DFT results

With r2SCAN, we obtain for the (110) Gd2GaSn surface in Amm2, no. 38 a specific surface energy of 1.02 J m⁻².

Calculations on CaCo2Si3 in Cmcm, no. 63 with r2SCAN yield a ρ_calc of 4.72 g/cm3, a decomposition energy (negative if stable) of 9 meV per atom, a cohesive energy per atom of 4.77 eV/atom and a Fermi-level density of states of 0.31 per eV per atom.

With r2SCAN, we obtain for the (011) rhodium monoarsenide surface in Pnma, no. 62 a r²SCAN ΔE_ads(O) of 1.52 eV, a r²SCAN ΔE_ads(C) of 3.65 eV and an E_ads(C) − E_ads(O) (r2SCAN) of 2.121 eV.

With r2SCAN, without spin-orbit coupling, over all directions, we obtain for Ag24OS7F8 in R3, no. 146 a conduction-band effective mass of 0.39 m₀.

When Li2CdGeS4 (Pmn21) is measured, the volume is 21.10 Å³/atom (296 K, diffraction). With r2SCAN+rVV10, we obtain for wurtzite-stannite Li2CdGeS4 a V/N of 21.0 Å3/atom.

Calculations on CaPbAl4O8 in Imm2, no. 44 with r2SCAN+rVV10 yield a ρ_calc of 4.52 g/cm3, a decomposition energy (negative if stable) of 36 meV per atom and a cohesive energy per atom of 6.12 eV/atom.

With r2SCAN, we obtain for the (100) surface of Bi2Ir2O7 in Fd-3m a work function Φ of 4.74 eV.

With r2SCAN+DMFT at 600 K, paramagnetic, we obtain for Ni4TiGeO8 in F-43m, no. 216 (double counting: following, kelvin: 600) a theoretical paramagnetic-phase band gap from dynamical mean-field theory of 4.5 eV, a largest PM-state long-lived site magnetic moment along one axis calculated with DMFT of 1.87 Bohr magnetons and a max. local √⟨m_z²⟩ (DMFT) of 1.90 Bohr magnetons.